Calculated properties

## intermetallic Al$_{4}$Fe$_{2}$IrRh (space group P4/mmm, tetragonal)
r2SCAN results
remark: doubtful: it includes the strain energy of another functional's geometry
E$_{form}$: -0.62 eV per atom

## LiLa2RuO6 (space group P21/c)
PBEsol results
computed bandgap: 0.19 eV

## HfOS (space group P213), +1.5% uniaxial strain along [001]
PBEsol results
total energy per atom referenced to zero strain: 1.559 meV/atom
σ (uniaxial, tension positive): 2.267 GPa

## intermetallic CaZnSn$_{4}$ (space group Immm, orthorhombic)
r2SCAN results
volume per atom: 26.1 Å³ per atom

## L12 FePd3 (space group Pm-3m), spins alternating (001) planes
r2SCAN results
lattice constant a: 3.863 angstrom
volumetric mass density: 10.80 g cm⁻³
mean nearest-neighbour distance: 2.724 angstrom
lab value: FePd3 (cP4, L1_2 type, Pm-3m): a = 3.851 Å

## strontium tin zirconium oxide (SrSnZr$_{2}$O$_{6}$) (space group R3, rhombohedral), at 4 GPa
PBEsol results
harmonic mean of the directional hole effective masses: 2.598 mₑ

## intermetallic Nb$_{2}$Co$_{2}$GaBi (space group I$\bar{4}$2d, tetragonal)
r2SCAN+rVV10 results
remark: doubtful
harmonic mean of the directional hole effective masses: 0.792 mₑ

## Be$_{2}$Mg$_{3}$Se$_{2}$Te$_{3}$ (space group R3m, rhombohedral), +2% biaxial strain in the (0001) plane
r2SCAN+rVV10 results
harmonic mean of the directional hole effective masses: 0.502 mₑ
total energy per atom referenced to zero strain: 5.587 meV/atom
average in-plane stress (σ$_{xx}$ + σ$_{yy}$)/2 (tensile > 0): 1.688 GPa

## α-tetrafluoromethane, at 2 GPa
r2SCAN+D3(BJ) results
volume per atom: 10.9 Å³ per atom
lab value: CF4 (C2/c) at ambient pressure: volume = 13.28 Å³/atom (diffraction)

## intermetallic Cu$_{8}$AgAu (space group P2/m, monoclinic), on the lattice of Pt8AgAu
r2SCAN results
mean nearest-neighbour distance: 2.639 angstrom
avg. NN distance at the Cu site (12 neighbors): 2.770 angstrom

## TaSiP (space group P4/nmm)
r2SCAN results
lattice constant a: 3.426 angstrom
cell length c: 7.715 angstrom
volumetric mass density: 8.800 g cm⁻³
mean nearest-neighbour distance: 2.552 angstrom

## MnSe (space group P-3m1)
r2SCAN+rVV10 results
lattice constant a: 4.216 angstrom
cell length c: 6.307 angstrom
volumetric mass density: 4.582 g cm⁻³
mean nearest-neighbour distance: 2.534 angstrom
smallest first-neighbour distance of manganese: 2.534 angstrom
maximum distance from Mn to its first-shell neighbors: 3.051 angstrom
lab value: MnSe (Fm-3m): density = 5.55 g/cm³ (288 K); MnSe (P-3m1): a = 4.3 Å (film, 1 layer, low-temperature STM)

## Li3BiTe4 (space group I4/mmm)
PET-MAD-S 1.6 (machine-learned potential) results
E$_{form}$: -0.56 eV per atom

## Mg3HgZn4Se8 (space group P3m1)
PBEsol results
electron effective mass m*: 0.09 mₑ

## ScRhIn5 (space group P4/mmm), -0.5% uniaxial strain along [100]
v2-sregTM results
mean density of states in a window of roughly ±0.2 eV centred on E$_{F}$: 0.321 states/eV per atom

## intermetallic Ta$_{12}$FeOs$_{3}$ (space group I4/mmm, tetragonal)
MACE-MPA-0 (machine-learned potential) results
E$_{form}$: -0.22 eV per atom